Computed values

HSE06 hybrid DFT run on zinc indium gallium germanide Zn2In2GaGe (P-1), P-1 configuration, 67% heteroatomic pairs finished: calculated energy band gap = 0.00 eV
HSE06 hybrid DFT run on Zr-Pt-Al compound ZrPtAl (P-62m), uniaxial [1-100] strain of -3% finished: calculated energy band gap = 0.00 eV
r2SCAN meta-GGA run on iridium platinum nickel silicide Ir2PtNiSi4 (Amm2), cell parameters taken from Co2PtNiSi4 finished: N(E) within ~0.2 eV of EF = 0.295 states/eV per atom
r²SCAN+SOC run on Ga4Al3N4As3 (Imm2) finished: ΔHf = -0.59 eV/atom
DFT (PBEsol) run on Ni3Sn (Fm-3m), at 4 GPa finished: volume per atom = 12.2 Å3/atom; vs experiment: Ni3Sn (Fm-3m) at ambient pressure: volume 13.37 Å³/atom (diffraction)
DFT (PBEsol) run on Cs2TaBr4I2 (I4/mmm) finished: ΔHf = -1.38 eV/atom
HSE06 hybrid DFT run on In5BSb6 (C222) finished: calculated energy band gap = 0.27 eV
r2SCAN meta-GGA run on RuCo4Cu3 (Pmmm) finished: net spin moment = 1.15 μB/atom